{"compound": "Mg2Si5N8", "space_group": "Cc", "method": "DFT (r2SCAN)", "bulk modulus B0 [GPa]": 165}
{"compound": "Ni2AlP", "space_group": "P21/c", "method": "DFT (r2SCAN)", "energy width of the hyperbolic regime [eV]": 0.00, "CIE 1976 a,b chroma": 6, "lightness L*": 76.3, "a* (CIE 1976 L*a*b*)": 0.00, "b* component in CIE L*a*b* color space": 6, "smallest principal value of ħω_p [eV]": 3.47}
{"compound": "Sc2IrO6", "space_group": "P321", "system": "gap: HSE06, wavelength: 365, period: 100, width: 30, height: 150", "method": "Meep, on r2SCAN with the gap of HSE06", "wire-grid polarisation extinction ratio for 365 nm light [dB]": 11.2, "optical transmission through the wire-grid polarizer (WGP) at 365 nm [%]": 76}
{"compound": "CaSb3", "space_group": "P-1", "system": "(100) surface", "method": "DFT (r2SCAN)", "ionisation energy [eV]": 3.75}
{"compound": "BiMnAlO5", "space_group": "Pbam", "method": "r2SCAN+U with the gap of HSE06, with independent particles", "k_film(248 nm)": 0.85, "Re(ñ) of the film at 248 nm": 2.70}
{"compound": "L12 NbRu3", "space_group": "Pm-3m", "method": "DFT (r2SCAN)", "ΔHf [eV atom⁻¹]": -0.15}
{"compound": "Bi6MoO12", "space_group": "R-3", "method": "phonons at Γ and the response to a field (r2SCAN)", "DC dielectric constant specified in the AMSET settings": 77.4, "effective polar-mode energy Epo [meV]": 53}
{"compound": "hexagonal vanadium disilicide", "method": "r2SCAN, for the best-conducting or the mean polarisation", "remark": "above a zero of ε1 at 0.70 eV that is too damped to count", "energy ħω_pl of the lowest plasma resonance (highest-conductivity or mean polarisation) [eV]": 21.25}
{"compound": "wurtzite-stannite Cu2HgSiS4", "method": "HSE06 with independent particles", "ion-clamped IPA dielectric constant computed on HSE06 bands": 6.47, "α at 248 nm based on the HSE06 electronic structure [per μm]": 55.86}
{"compound": "FeCo3Al2", "space_group": "P-3m1", "method": "phonons alone in PBEsol, with the spins held in order, at 300 K", "phonon contribution to the electrical resistivity at 300 K [μΩ-cm]": 14.34, "electronic mean free path ℓ (300 K, phonon scattering only) [nm]": 13.9}
{"compound": "magnesium chromate (MgCrO4)", "space_group": "Cmcm", "method": "Boltzmann equation in r2SCAN", "relative coherence contribution to the lattice thermal conductivity at 300 K (BTE, r2SCAN) [%]": 3.34, "ratio of maximum to minimum directional lattice thermal conductivity at 300 K from the Boltzmann transport equation with the r2SCAN functional": 1.82, "minimum over directions of the lattice thermal conductivity κl at 300 K from r2SCAN Boltzmann transport [W m-1 K-1]": 7.32, "⟨Γ/ω⟩ (phonon BTE, r2SCAN, 300 K) [%]": 1.51, "lattice thermal conductivity (κxx + κyy + κzz)/3 at 300 K in r2SCAN [W m-1 K-1]": 9.6}
{"compound": "MgScAlO4", "space_group": "R3m", "method": "Boltzmann equation in r2SCAN", "relative coherence contribution to the lattice thermal conductivity at 300 K (BTE, r2SCAN) [%]": 1.48, "ratio of maximum to minimum directional lattice thermal conductivity at 300 K from the Boltzmann transport equation with the r2SCAN functional": 1.47, "minimum over directions of the lattice thermal conductivity κl at 300 K from r2SCAN Boltzmann transport [W m-1 K-1]": 17.70, "⟨Γ/ω⟩ (phonon BTE, r2SCAN, 300 K) [%]": 1.43, "average κL at 300 K (BTE, r2SCAN) [W m-1 K-1]": 23.29, "mean phonon thermal conductivity κph at 300 K and 20 nm grain size calculated with the r2SCAN functional [W m-1 K-1]": 7.63, "expt.": "MgScAlO4 (R-3m): thermal conductivity 6.2 W/(m K) (295 K, dc heated bar)"}
{"compound": "Cd2ZnS3", "space_group": "Imm2", "method": "DFT (r2SCAN)", "G [GPa]": 22, "elastic modulus [GPa]": 59}
{"compound": "Li2VF6", "space_group": "P42/mnm", "method": "DFT (r2SCAN)", "remark": "without scattering by spins", "r2SCAN phonon thermal conductivity in the a direction at 300 K from Boltzmann transport theory [W m-1 K-1]": 2.90, "lattice thermal conductivity along the b axis at 300 K (BTE, r2SCAN) [W m-1 K-1]": 2.90, "phonon thermal conductivity along the c axis at 300 K from r2SCAN Boltzmann transport calculations [W m-1 K-1]": 2.32, "directionally averaged lattice thermal conductivity κl at 300 K for a monoisotopic composition (Peierls–Boltzmann equation, r2SCAN) [W m-1 K-1]": 2.71, "largest principal value of the r2SCAN BTE lattice thermal conductivity tensor at 300 K [W m-1 K-1]": 2.90}
{"compound": "Nd4ZnTe3", "space_group": "Cmmm", "method": "r2SCAN+rVV10, for the best-conducting or the mean polarisation", "remark": "above a zero of ε1 at 0.95 eV that is too damped to count", "energy ħω_pl of the lowest plasma resonance (highest-conductivity or mean polarisation) [eV]": 14.33}
{"compound": "ZrO2", "space_group": "Pca21", "system": "(210) surface", "method": "DFT (r2SCAN)", "γ_surf [J/m²]": 1.44, "expt.": "ZrO2 (amorphous): mean surface energy 0.5 J/m² (surface in air, drop solution calorimetry)"}